DFT results

At the DFT (r2SCAN) level, the MoSi2-type Ti<sub>2</sub>Zn (101) surface (space group No. 139) shows a surface energy of 2.1 J/m².
At the hybrid DFT (HSE06) level, CuSbSe (space group No. 60) shows a calculated least direct gap of 0.55 eV.
At the r2SCAN+U level, the MgNi<sub>4</sub>O<sub>8</sub> (01-12) surface (space group No. 166) (remark: may be polar) shows a surface energy of 1.2 J/m².
According to DFT (r2SCAN), CaMgSi (space group Pnma) has a formation energy of -0.5 eV per atom.
At the r2SCAN+rVV10 level, AgSb<sub>4</sub>Se<sub>7</sub> (space group No. 164) shows a shear modulus of 18 GPa and a Young's modulus of 47 GPa.
At the PBE0 level, LiMnO<sub>2</sub> (space group No. 59) shows a formation energy of -2.1 eV per atom. Measurements on it find a formation enthalpy of -839.4 kJ/mol (powder, 300 K).
According to LDA against the same mixture relaxed again, SrRh<sub>6</sub>As<sub>4</sub> (space group No. 187) (compare: mixture) has an energy in LDA above the mixture of its competing phases of -35 meV per atom.
At the PBEsol+DMFT at 600 K with a fixed double counting level, YNiAl (space group No. 189) (double counting: fixed, bands: pbesol, kelvin: 600) shows a magnetic ions' share of the states at the poorer edge of the gap by DMFT, taken as 0 if there is no gap or a wide band sets it of 0.00 %.
At the r2SCAN+rVV10 level, Ba<sub>3</sub>(AsO<sub>4</sub>)<sub>2</sub> (space group No. 166) shows a net magnetic moment of 0.0 μB per atom.
According to r2SCAN+rVV10, the (01-12) surface of Pb3CdSe4 (space group R-3m) has a surface energy of 0.5 J/m².
According to DFT (r2SCAN), Ba<sub>3</sub>Ag<sub>4</sub>As<sub>4</sub> (space group No. 71) has a formation energy of -0.7 eV per atom.
At the hybrid DFT (HSE06) level, ordered BeSe<sub>0.5</sub>S<sub>0.5</sub> (space group No. 160) shows a calculated band gap of 3.5 eV.
According to DFT (r2SCAN), MgZn3O4 (space group I4/mmm) has a formation energy of -1.9 eV per atom.
According to PBEsol+DMFT at 600 K with a fixed double counting, paramagnetic, hexagonal CsTaTe3 (space group P63/mmc, No. 194) has a paramagnet's gap by DMFT of 0.0 eV, a mass enhancement by DMFT of 1.00, an electronic heat capacity coefficient γ by DMFT, per formula unit of 2.9 mJ/(mol K²), a largest instantaneous local moment along one axis by DMFT of 1.63 μB and a paramagnet's largest lasting local moment along one axis by DMFT of 0.00 μB.
At the r2SCAN+U+rVV10 level, Li<sub>2</sub>Cu<sub>5</sub>Si<sub>4</sub>O<sub>14</sub> (space group No. 2) shows a volume of 11 Å³ per atom. When Li2Cu5Si4O14 (P-1) is measured, the volume is 10.82 Å³/atom (diffraction).
According to r2SCAN+U, Pb<sub>3</sub>Mn<sub>3</sub>(TeO<sub>6</sub>)(PO<sub>4</sub>)<sub>2</sub> (space group No. 150) (remark: the magnetic order is undecided) has a net magnetic moment of 0.2 μB per atom.